Relaxed structures from a DFT study of interstitial Fe in NbO2 (I41/a)

They can include metastable forms and reference structures, such as a clean host or a free molecule. Learned potentials proposed many of the starting structures, and made any amorphous part.

A periodic cell (FeNb32O64, charge +2, net moment 4 μB), relaxed in DD-RSH-CAM with forces of up to 0.18 eV/Å left:
97
Lattice="-6.8629 -6.8629 -2.9952 -6.8629 6.8629 -2.9952 0 0 -11.981" pbc="T T T"
Nb -11.719 -1.701 -16.599
O -12.064 0.196 -16.496
O -7.081 -5.115 -14.985
O -10.554 -1.633 -15.012
Nb -8.598 -1.378 -14.983
O -10.214 1.594 -15.026
O -7.036 1.816 -14.831
Nb -8.704 1.452 -13.691
Nb -8.592 -4.948 -13.622
Nb -5.147 -1.583 -13.622
O -12.039 0.279 -13.534
O -4.965 3.13 -13.469
O -8.904 3.55 -13.514
Fe -6.925 3.505 -13.453
O -5.185 -3.603 -13.392
O -8.583 -3.035 -13.441
O -5.15 0.317 -13.427
Nb -12.029 -1.606 -13.287
O -8.566 -0.459 -13.261
Nb -8.548 5.116 -12.189
Nb -5.339 -5.149 -12.136
O -7.178 1.856 -12.07
O -6.55 5.026 -12.103
O -7.252 -5.153 -11.981
O -6.532 -1.75 -11.967
O -10.489 -1.738 -12.005
O -3.786 -1.702 -11.974
O -10.009 1.616 -11.974
O -3.2 1.696 -12.043
Nb -1.721 -1.71 -11.82
Nb -11.929 1.665 -11.792
Nb -5.202 1.688 -11.789
Nb -8.451 -1.784 -11.688
O -5.132 3.247 -10.553
O -5.152 -3.803 -10.494
Nb -5.008 -1.918 -10.496
O -8.544 -0.301 -10.502
O -1.77 -0.203 -10.482
O -5.177 0.202 -10.48
O -8.645 3.791 -10.473
O -8.583 -3.196 -10.431
O -12.019 0.169 -10.398
Nb -8.624 1.909 -10.342
O -6.528 -1.739 -9.216
O -7.028 -5.243 -9.053
Nb -5.025 1.732 -9.147
O -10.584 -1.715 -8.981
O -3.856 -1.727 -9.014
O -3.138 1.739 -8.964
O -7.097 1.781 -8.979
O -6.693 5.19 -8.987
O -10.099 1.756 -8.939
Nb -8.503 -1.715 -8.801
O -1.762 -0.404 -7.672
Nb -5.132 4.996 -7.667
Nb -8.578 1.861 -7.638
O -5.189 -3.626 -7.503
O -8.546 -3.309 -7.531
Nb -11.936 -1.57 -7.542
Nb -5.459 -1.576 -7.504
O -8.572 -0.117 -7.481
O -5.259 0.29 -7.527
O -5.181 3.108 -7.461
O -12.006 0.323 -7.406
O -8.593 3.865 -7.44
Nb -1.757 1.533 -7.274
Nb -8.371 -1.738 -6.282
Nb -5.291 -5.144 -6.156
O -10.461 -1.728 -6.061
O -7.181 -5.159 -5.953
O -3.781 -1.627 -5.99
Nb -1.892 -1.402 -5.962
O -3.338 1.672 -6.046
O -7.216 1.769 -5.974
O -6.491 5.114 -5.992
O -9.976 1.777 -5.931
O -6.454 -1.758 -5.835
Nb -5.287 1.735 -5.785
Nb -11.87 1.772 -5.839
Nb -8.432 5.068 -5.771
O -8.562 -0.374 -4.7
Nb -1.733 1.549 -4.706
O -5.132 -3.754 -4.493
O -8.57 -3.059 -4.494
O -5.192 0.177 -4.508
Nb -8.558 -4.929 -4.356
O -5.132 3.231 -4.411
O -8.536 3.714 -4.421
Nb -5.087 -1.849 -4.264
O -1.707 -0.407 -4.269
Nb -8.582 1.552 -4.267
Nb -4.962 1.679 -3.148
O -6.667 -1.686 -3.005
O -3.078 1.662 -2.967
O -3.594 -1.735 -2.934
O -6.488 5.014 -2.856
O -1.631 -0.367 -1.503

A periodic cell (FeNb32O64, charge +1, net moment 3 μB), relaxed in DD-RSH-CAM with forces of up to 0.19 eV/Å left:
97
Lattice="-6.8629 -6.8629 -2.9952 -6.8629 6.8629 -2.9952 0 0 -11.981" pbc="T T T"
Nb -11.862 -1.685 -16.652
O -12.064 0.214 -16.404
O -7.058 -5.125 -14.999
O -10.547 -1.639 -14.984
Nb -8.666 -1.373 -14.984
O -10.194 1.63 -15.01
O -6.998 1.799 -14.853
Nb -8.676 1.461 -13.698
Nb -8.563 -4.946 -13.626
Nb -5.167 -1.578 -13.642
O -8.796 3.556 -13.579
O -12.038 0.304 -13.508
O -5.133 0.319 -13.462
O -4.935 3.091 -13.486
O -5.169 -3.605 -13.441
O -8.589 -3.038 -13.447
Fe -6.859 3.393 -13.404
Nb -12.024 -1.592 -13.327
O -8.589 -0.452 -13.264
Nb -5.314 -5.108 -12.119
O -6.489 4.955 -12.072
O -7.234 -5.114 -11.974
O -10.516 -1.747 -11.998
O -6.562 -1.749 -11.997
O -3.834 -1.683 -11.961
O -9.977 1.647 -11.973
O -3.174 1.682 -12.04
O -7.144 1.788 -12.039
Nb -1.957 -1.696 -11.861
Nb -11.895 1.695 -11.787
Nb -5.162 1.676 -11.782
Nb -8.455 -1.788 -11.719
O -5.157 -3.779 -10.483
O -8.555 -0.35 -10.496
O -1.744 -0.16 -10.495
O -5.176 0.17 -10.49
O -5.118 3.217 -10.506
O -8.606 3.8 -10.486
O -8.592 -3.172 -10.427
O -12.029 0.169 -10.417
Nb -5.214 -1.875 -10.294
Nb -8.596 1.952 -10.335
Nb -1.701 -1.669 -9.238
Nb -4.995 1.705 -9.138
O -7.003 -5.201 -9.024
O -6.718 -1.752 -9.009
O -3.7 -1.759 -8.99
O -10.671 -1.728 -9.014
O -7.089 1.734 -8.976
O -3.112 1.732 -8.963
O -6.704 5.177 -9.02
O -10.065 1.722 -8.944
Nb -8.772 -1.719 -8.823
Nb -5.189 -1.588 -7.65
O -1.697 -0.359 -7.668
Nb -5.178 4.995 -7.674
Nb -8.558 1.92 -7.638
O -8.585 -3.266 -7.535
O -8.564 -0.191 -7.497
O -12.01 0.32 -7.483
O -5.182 0.314 -7.497
O -5.193 3.097 -7.495
O -5.131 -3.633 -7.439
O -8.581 3.846 -7.443
Nb -11.992 -1.583 -7.331
Nb -1.727 1.561 -7.257
Nb -8.384 -1.734 -6.249
Nb -5.278 -5.161 -6.148
O -7.179 -5.141 -5.971
O -6.497 -1.757 -5.967
O -10.421 -1.736 -6.02
O -3.724 -1.646 -5.992
Nb -1.851 -1.36 -5.968
O -9.968 1.739 -5.955
O -3.314 1.698 -6.03
O -7.216 1.754 -5.982
O -6.541 5.108 -5.987
Nb -11.858 1.737 -5.823
Nb -5.28 1.72 -5.817
Nb -8.423 5.09 -5.719
O -8.567 -0.37 -4.694
Nb -1.712 1.549 -4.704
O -5.126 -3.769 -4.484
O -8.56 -3.053 -4.486
O -5.186 0.17 -4.534
O -5.136 3.228 -4.485
Nb -8.536 -4.92 -4.353
O -8.575 3.685 -4.419
Nb -5.118 -1.856 -4.311
O -1.699 -0.402 -4.268
Nb -8.574 1.562 -4.267
Nb -4.933 1.676 -3.18
O -6.682 -1.688 -3.015
O -3.619 -1.732 -2.975
O -3.051 1.667 -2.981
O -6.616 5.015 -2.908
O -1.635 -0.327 -1.481

A periodic cell (FeNb32O64, net moment 2 μB), relaxed in DD-RSH-CAM with forces of up to 0.17 eV/Å left:
97
Lattice="-6.8629 -6.8629 -2.9952 -6.8629 6.8629 -2.9952 0 0 -11.981" pbc="T T T"
O -11.996 0.187 -16.465
O -10.604 -1.708 -14.992
O -10.07 1.72 -14.918
O -7.025 1.728 -14.925
Nb -8.726 -1.676 -14.807
Nb -8.334 -5.113 -13.662
Nb -5.151 -1.576 -13.662
Nb -5.134 4.993 -13.65
Nb -8.548 1.879 -13.622
O -12.008 0.301 -13.52
O -5.136 0.323 -13.455
O -5.117 3.097 -13.484
O -8.584 3.785 -13.482
O -5.08 -3.59 -13.41
O -8.556 -3.212 -13.424
O -8.562 -0.171 -13.446
Nb -12.032 -1.608 -13.299
Nb -5.217 -5.159 -12.156
Nb -1.781 -1.73 -12.197
Nb -8.466 -1.675 -12.12
O -7.144 -5.11 -11.959
O -6.567 -1.767 -11.993
O -10.5 -1.731 -11.958
O -3.103 1.596 -11.952
O -9.962 1.684 -12.007
O -7.269 1.721 -11.951
O -6.523 5.138 -12.007
O -3.732 -1.593 -11.897
Nb -11.861 1.645 -11.818
Nb -5.3 1.731 -11.829
Nb -8.415 5.142 -11.82
Fe -3.488 0.107 -10.554
O -5.155 3.268 -10.581
O -5.133 -3.845 -10.452
O -8.623 -3.117 -10.527
O -8.623 -0.335 -10.471
O -1.532 -0.287 -10.536
O -8.649 3.631 -10.533
O -12.036 0.15 -10.421
O -5.456 0.151 -10.426
Nb -8.578 -5.014 -10.329
Nb -5.263 -1.938 -10.285
Nb -8.62 1.578 -10.323
O -3.619 -1.551 -9.124
O -3.069 1.63 -9.127
Nb -5.08 1.737 -9.145
O -7.064 -5.165 -9.032
O -10.657 -1.753 -9.004
O -6.775 -1.829 -8.988
O -7.105 1.8 -9.004
O -6.699 5.13 -8.951
O -10.125 1.718 -8.919
Nb -8.733 -1.737 -8.799
Nb -5.172 -1.608 -7.682
Nb -8.592 1.868 -7.651
Nb -5.162 4.996 -7.663
O -1.701 -0.184 -7.552
O -5.178 0.38 -7.553
O -5.137 -3.679 -7.527
O -8.58 -0.197 -7.474
O -11.987 0.306 -7.484
O -5.149 3.078 -7.487
O -8.601 3.78 -7.501
O -8.613 -3.264 -7.414
Nb -11.988 -1.582 -7.339
Nb -5.268 -5.159 -6.174
Nb -8.437 -1.714 -6.162
Nb -1.874 -1.7 -6.184
O -7.202 -5.148 -5.997
O -10.477 -1.719 -5.953
O -6.532 -1.715 -5.995
O -3.77 -1.69 -6.016
O -9.939 1.709 -5.998
O -7.21 1.714 -6.002
O -3.244 1.697 -6.045
O -6.527 5.125 -5.998
Nb -5.294 1.696 -5.852
Nb -8.432 5.151 -5.851
Nb -11.835 1.73 -5.808
Nb -1.721 1.587 -4.694
O -5.16 0.179 -4.554
O -8.595 3.609 -4.555
O -5.11 -3.75 -4.529
O -8.588 -3.092 -4.487
O -8.573 -0.318 -4.484
O -1.724 -0.32 -4.489
O -5.145 3.219 -4.54
Nb -8.535 -4.984 -4.395
Nb -5.144 -1.86 -4.331
Nb -8.555 1.583 -4.313
O -6.956 -5.104 -3.17
Nb -5 1.701 -3.192
O -6.675 -1.73 -3.028
O -3.623 -1.705 -3.033
O -3.094 1.699 -2.974
O -6.656 5.096 -2.975
O -1.677 -0.2 -1.522

A periodic cell (FeNb32O64, charge +1, net moment 3 μB), relaxed in DD-RSH-CAM with forces of up to 0.19 eV/Å left:
97
Lattice="-6.8629 -6.8629 -2.9952 -6.8629 6.8629 -2.9952 0 0 -11.981" pbc="T T T"
O -12.06 0.169 -16.487
O -7.079 -5.127 -15.03
O -10.588 -1.628 -14.994
Nb -8.711 -1.363 -15.016
O -10.143 1.672 -14.957
O -6.979 1.692 -14.965
Nb -8.572 -4.928 -13.655
Nb -8.545 1.571 -13.719
Nb -5.127 5.003 -13.672
Nb -5.175 -1.588 -13.625
O -5.154 -3.648 -13.502
O -8.601 -3.033 -13.454
O -12.011 0.325 -13.493
O -5.145 0.318 -13.464
O -5.11 3.102 -13.472
O -8.576 3.609 -13.523
Nb -12.049 -1.57 -13.315
O -8.535 -0.369 -13.324
Nb -5.182 -5.179 -12.207
Nb -8.409 5.115 -12.229
O -10.574 -1.729 -11.974
O -3.742 -1.698 -12.019
O -9.92 1.655 -11.982
O -7.171 1.722 -12
O -3.191 1.727 -12.031
O -6.514 5.115 -11.995
O -7.174 -5.033 -11.911
O -6.467 -1.88 -11.909
Nb -5.286 1.75 -11.856
Nb -8.566 -1.66 -11.787
Nb -1.842 -1.706 -11.83
Nb -11.796 1.675 -11.792
O -5.114 0.217 -10.58
O -4.958 -3.764 -10.457
Fe -6.87 -3.473 -10.537
O -8.555 -0.294 -10.472
O -1.666 -0.182 -10.46
O -5.127 3.262 -10.545
O -8.569 3.777 -10.486
O -8.772 -3.205 -10.384
O -12.065 0.172 -10.439
Nb -5.012 -1.695 -10.326
Nb -8.57 1.923 -10.332
Nb -5.03 1.743 -9.168
O -7.018 -5.084 -9.092
O -6.632 -1.841 -9.089
O -10.68 -1.691 -9.023
O -10.069 1.721 -8.964
O -7.078 1.717 -8.954
O -3.147 1.697 -8.992
O -6.741 5.184 -9.016
O -3.576 -1.74 -8.909
Nb -8.814 -1.71 -8.845
Nb -5.136 -1.58 -7.655
O -1.728 -0.427 -7.669
Nb -5.225 4.995 -7.664
O -8.596 -3.262 -7.565
Nb -8.581 1.93 -7.644
O -5.132 -3.642 -7.482
O -8.548 -0.199 -7.517
O -12.007 0.317 -7.522
O -5.196 0.311 -7.515
O -5.203 3.088 -7.512
O -8.593 3.852 -7.463
Nb -12.011 -1.594 -7.319
Nb -1.815 1.475 -7.27
Nb -8.421 -1.739 -6.265
Nb -5.292 -5.154 -6.161
O -7.201 -5.134 -6.013
O -10.473 -1.738 -5.99
O -6.523 -1.75 -6.013
O -3.749 -1.669 -6.006
Nb -1.869 -1.378 -5.955
O -3.352 1.639 -6.013
O -9.967 1.725 -6.009
O -7.236 1.747 -6.007
O -6.57 5.117 -5.989
Nb -11.862 1.702 -5.865
Nb -5.314 1.713 -5.828
Nb -8.457 5.112 -5.716
O -8.576 -0.371 -4.719
Nb -1.737 1.553 -4.713
O -5.145 -3.765 -4.519
O -8.579 -3.033 -4.493
O -5.18 0.172 -4.539
O -5.143 3.245 -4.549
Nb -8.572 -4.918 -4.367
O -8.587 3.685 -4.444
Nb -5.157 -1.854 -4.307
O -1.745 -0.394 -4.262
Nb -8.564 1.568 -4.302
Nb -5.002 1.708 -3.186
O -6.698 -1.683 -2.994
O -3.649 -1.743 -2.99
O -3.084 1.71 -2.991
O -6.663 5.122 -3.031
O -1.682 -0.312 -1.495
